First-principles data

## ZnSbP [P3m1]
DFT-HSE06 results
volume: 20.2 Å³/atom

## Ca2PdAu3Al2 [#156]
HSEsol+SOC results
volume: 19.9 Å³/atom

## Mn3Fe2Co2 [#8]
PET-OMat-S (machine-learned potential) results
volume: 11.2 Å³/atom

## Y2Pt4ZnIn3 [#115]
DFT-PBEsol results
volume: 20.2 Å³/atom

## Sr2LiCuP2 [Pmm2]
DFT-PBEsol results
volume: 20.9 Å³/atom

## CdZnTe2 [#115], uniaxial strain ε = +1% along [110]
Stillinger-Weber (force field) results
volume: 31.1 Å³/atom

## Cd7Sn2 [#162]
DFT-PBEsol results
volume: 22.5 Å³/atom

## Ta3Co2 [I4/mmm]
DFT-PBEsol results
volume: 14.7 Å³/atom

## Ag3TaSSe3 [R3m]
PET-OMat-S (machine-learned potential) results
volume: 30.2 Å³/atom

## FeB4 [Pnnm], +3% biaxial strain in the (001) plane
DFT-PBEsol results
volume: 7.3 Å³/atom
measured: unstrained FeB4 (Pnnm): volume 7.28 Å³/atom (diffraction)

## Zn3STe2 [#21], -2.25% biaxial strain parallel to (001)
DFT-PBEsol results
volume: 21.9 Å³/atom

## HfNb2Cu [#123]
DFT-r2SCAN results
volume: 17.5 Å³/atom

## KAg3CdC6N6 [#149], +1% biaxial strain parallel to (0001)
DFT-r2SCAN results
volume: 20.1 Å³/atom

## CTi2 [#164]
SevenNet-0 (machine-learned potential) results
volume: 13.3 Å³/atom

## Se [Cmme]
optB88-vdW results
volume: 30.8 Å³/atom
measured: Se (P21/c): volume 29.81 Å³/atom (299 K, diffraction)

## Mn (manganese) [#229], under an applied pressure of 10 GPa
CHGNet 0.3.0 (machine-learned potential) results
volume: 10.2 Å³/atom
measured: Mn (I-43m) at ambient pressure: volume 12.21 Å³/atom (298 K, diffraction)

## Fe2Pt5Zn [#139], ferromagnetic (001) sheets with alternating magnetization
DFT-r2SCAN results
volume: 14.4 Å³/atom

## In2STe2 [R-3m]
rev-vdW-DF2 results
volume: 28.1 Å³/atom

## SrTlO6I [#149]
DFT-r2SCAN results
volume: 15.3 Å³/atom

## FrK2Ag3Sb2 [#166]
PET-MAD-S 1.6 (machine-learned potential) results
volume: 33.8 Å³/atom

## Ti2ZnGa3 [#65], uniaxial strain ε = -0.5% along [100]
HISS results
volume: 15.0 Å³/atom

## wurtzite zinc telluride [#186], -2.4% biaxial strain parallel to (10-10)
DFT-PBEsol results
volume: 27.1 Å³/atom
measured: unstrained ZnTe (P63mc): volume 27.59 Å³/atom (diffraction)

## Rh4Co4Hg4Al3Ga [#215], under an applied pressure of 6 GPa
DFT-PBEsol results
volume: 13.8 Å³/atom

## SrHg4Ge3 [#123]
DFT-PBEsol results
volume: 23.7 Å³/atom